{"compound": "AlNb6Sb", "space_group": "Pm-3", "method": "DFT (LDA)", "volume [Å³ per atom]": 17.3}
{"compound": "half-Heusler AuLiSb", "system": "+1.5% uniaxial strain parallel to [110]", "method": "DFT-PBE", "density of states at the Fermi level [states/eV per atom]": 0.437, "mean Fermi velocity [10⁵ m/s]": 7.767, "energy relative to the unstrained cell [meV/atom]": 0.352, "uniaxial stress, positive in tension [GPa]": 0.375}
{"compound": "Cu2Ni3Co3", "space_group": "Pmm2", "system": "(100)-plane biaxial strain: -1%", "method": "PET-OMat-S (machine-learned potential)", "energy relative to the unstrained cell [meV/atom]": 2.418, "mean in-plane stress, positive in tension [GPa]": -3.544}
{"compound": "SiC", "space_group": "I-4m2", "system": "(001)-plane biaxial strain: -1%", "method": "PET-OMAD-S (machine-learned potential)", "volume [Å³ per atom]": 10.6, "expt.": "unstrained SiC (R3m): volume = 10.35 Å³/atom (diffraction)"}
{"compound": "Cr", "space_group": "Im-3m", "method": "DFT-PBE", "volume [Å³ per atom]": 11.6, "expt.": "volume = 11.99 Å³/atom (diffraction)"}
{"compound": "Mo2W3HfN6", "space_group": "P-3m1", "system": "at 8 GPa", "method": "DFT-r2SCAN", "density of states within about 0.4 eV of the Fermi level [states/eV per atom]": 0.364}
{"compound": "PbSi4CGe4", "space_group": "Imm2", "method": "DFT-r2SCAN", "lattice constant a [Å]": 3.778, "lattice constant b [Å]": 3.915, "lattice constant c [Å]": 27.84, "density [g/cm³]": 5.017, "mean distance to the nearest neighbour [Å]": 2.313, "shortest distance from C to its first shell of neighbours [Å]": 2.078}
{"compound": "InAlSb2", "space_group": "R3m", "system": "-3% uniaxial strain along [0001]", "method": "GW (G0W0 from PBE)", "computed band gap [eV]": 0.79}
{"compound": "LaLiCs2Cl6", "space_group": "P4/mmm", "method": "PET-MAD-S 1.6 (machine-learned potential)", "formation energy [eV per atom]": -2.43}
{"compound": "PtTiS4", "space_group": "P2/m", "method": "PBE+D3(BJ)", "remark": "doubtful: the gap is so narrow that the bands may be inverted", "mean electron effective mass [electron masses]": 0.38}
{"compound": "PtNi3SiGe3", "space_group": "Pm", "system": "-2.4% uniaxial strain along [001], other dimensions held", "method": "DFT-PBE", "density of states within about 0.2 eV of the Fermi level [states/eV per atom]": 0.303, "energy relative to the unstrained cell [meV/atom]": 5.532, "uniaxial stress, positive in tension [GPa]": -5.128}
{"compound": "Sb2FeGaO6", "space_group": "R3", "system": "(0001)-plane biaxial strain: -2%", "method": "DFT-PBEsol", "net magnetic moment [μB per atom]": 0.50}